Simulation summary

SnTiO₃ (P2₁/m, No. 11) was studied in optB88-vdW, where its computed smallest direct gap equals 2.172 eV.
PdZn₃N (Pm3̄m, No. 221) was studied in r2SCAN+rVV10, where its E_f equals 0.1 eV per atom.
Within PBE0, Pb₃Zn₂Te₅ (I4̄m2, No. 119) is found to have a computed smallest direct gap of 1.756 eV.
RbGeSbBr6 (P312) was studied in r2SCAN+D3(BJ)-ATM, where its average electronic part of the relative permittivity equals 3.803 and its polarization-averaged long-wavelength refractive index equals 1.950.
TiTa₂V₃N₆ (P3m1, No. 156) was studied in r2SCAN+D3(BJ), where its near-Fermi-level density of states (DOS, window half-width ≈ 0.4 eV) equals 0.316 states/eV per atom.
Within HSE12s, B₂AsSb (R3m, No. 160) (+3% uniaxial deformation along [11̄00], cell otherwise fixed) is found to have a computed band gap of 1.1 eV.
Within vdW-DF-C09, Cd5ZnSe2Te4 (P3m1) is found to have an E_f of -0.3 eV per atom.
ordered Sr₀.₅Ca₀.₅Cd (Amm2, No. 38) was studied in BEEF-vdW, where its near-Fermi-level density of states (DOS, window half-width ≈ 0.2 eV) equals 0.936 states/eV per atom and its mean carrier speed at the Fermi energy equals 3.952 10⁵ m/s.
Within DFT-r2SCAN, AuCuSb2Se4 (I-4) is found to have a D_calc of 5.951 g/cm³, a mean nearest-neighbour distance of 2.539 Å, a lattice parameter a of 6.014 Å, a cell length c of 12.65 Å and a ⟨d⟩ from the Sb site to its 4 NNs of 2.793 Å.
ZrPtGe (P6̄2m, No. 189) was studied in DFT (LDA) (remark: doubtful: it includes the strain energy of another functional's geometry), where its E_f equals -1.0 eV per atom.
Within r2SCAN+rVV10, Hf₂VSe₄Te₂ (P3m1, No. 156) (in the unit cell of Hf₂SnSe₄Te₂) is found to have a near-Fermi-level density of states (DOS, window half-width ≈ 0.2 eV) of 0.268 states/eV per atom, a spin polarisation near the Fermi level of 70.96 % and a largest on-site spin moment of 1.667 μB.
Within optB86b-vdW, CoNiCuSn2 (P3m1) (+2% biaxial strain in the (11-20) plane) is found to have an average volume per atom of 16 Å^3/atom.
MgZrAuAg (F4̄3m, No. 216) was studied in DFT-PBEsol, where its elastic stiffness constant C44 equals 60.44 GPa, its intraband plasma frequency ω_p (isotropic average) equals 4.051 eV, its bulk resistivity × MFP, directional mean equals 16.37 10⁻¹⁶ Ω m², its ν (Hill average) equals 0.352, its aggregate compressional wave velocity V_P equals 4.215 km s⁻¹ and its v_t (polycrystal) equals 2.015 km s⁻¹.
cristobalite-type AlPO₄ (I4̄, No. 82) was studied in B1WC, where its computed smallest direct gap equals 7.507 eV.
Within HISS, Ni2TaPO7 (Cm) (remark: not the ground state) is found to have a net magnetic moment μ of 0.4 μB/atom.
In the lab, unstrained AgGaO2 (Pna21) shows a band gap of 2.2 eV (powder). Within DD-r2SCANH, alpha-AgGaO₂ (R3̄m, No. 166) (ε_[112̄0] = +2%, uniaxial) is found to have a computed smallest direct gap of 3.879 eV.
Within DFT-PBEsol, RbKCd2As2 (P4mm) (remark: without LO-TO splitting) is found to have a highest Γ-point phonon frequency of 173 1/cm.
Sr₂BiTaO₆ (R3̄, No. 148) was studied in DFT-r2SCAN, where its average electronic part of the relative permittivity equals 4.989, its polarization-averaged long-wavelength refractive index equals 2.234 and its signed birefringence (n_ε − n_ω) equals -0.036.
Within TPSS, Li₂SnPbSe₃ (Cm, No. 8) is found to have a m_h* (harmonic average over directions) of 0.552 mₑ.
Within r2SCAN+D3(BJ), OF₂ (I4₁/amd, No. 141) (at 0.5 gigapascals) is found to have a minimum optical phonon frequency ω_min at the Γ point (imaginary modes negative) of 16.96 1/cm.
Within SevenNet-0 (machine-learned potential), Rb₂ThPbSeS₃ (Pm, No. 6) is found to have a minimum optical phonon frequency ω_min at the Γ point (imaginary modes negative) of 14.16 1/cm.
Within DFT-r2SCAN, Ta4AlW5 (P4/mmm) (remark: without LO-TO splitting) is found to have a highest Γ-point phonon frequency of 349 1/cm.
Experiment gives CrSi2 (C40, P6222) at ambient pressure a band gap of 0.35 eV (single crystal). hexagonal CrSi₂ (at 10 gigapascals) was studied in DFT-HSE06, where its computed band gap equals 1.2 eV.
Within DFT-PBEsol, AuIn (Pnma, No. 62) is found to have a minimum optical phonon frequency ω_min at the Γ point (imaginary modes negative) of 41.36 1/cm.
Within MACE-MPA-0 (machine-learned potential), IrPtCuAl (F4̄3m, No. 216) is found to have a bulk modulus K of 223 GPa.
MgZnSiO₄ (Imma, No. 74) was studied in DFT-r2SCAN, where its average volume per atom equals 10 Å^3/atom.
Within DFT-r2SCAN, FeCu₃C₆N₆ (P3̄1m, No. 162) (remark: without LO-TO splitting) is found to have a highest Γ-point phonon frequency of 2164 1/cm.
Ag₃InAl₂Se₆ (I4̄, No. 82) was studied in M06-SX, where its computed band gap equals 2.0 eV.
AlGa₃Sb₃P (R3m, No. 160) was studied in DFT-PBEsol, where its G_VRH equals 33.39 GPa, its E_Hill equals 84.04 GPa, its ω_max(Γ) of the simulation cell equals 373.5 1/cm, its formation energy referenced to the P4̄3m phases of Ga₄Sb₃P and Al₄Sb₃P equals 2.804 meV per atom, its ν (Hill average) equals 0.258 and its empirically estimated Vickers hardness equals 5.043 GPa.
Within TM, Ti₃Ga₅ (Pmmm, No. 47) is found to have an E_f of -0.6 eV per atom.
ordered InP₀.₅As₀.₅ (P3m1, No. 156) (-1.2% biaxial strain parallel to (0001)) was studied in GFN1-xTB (tight binding) (remark: without LO-TO splitting), where its highest Γ-point phonon frequency equals 347 1/cm.
Within MACE-MPA-0 (machine-learned potential), InGaB3P5 (Cm) is found to have a Debye temperature (elastic) of 446.2 K.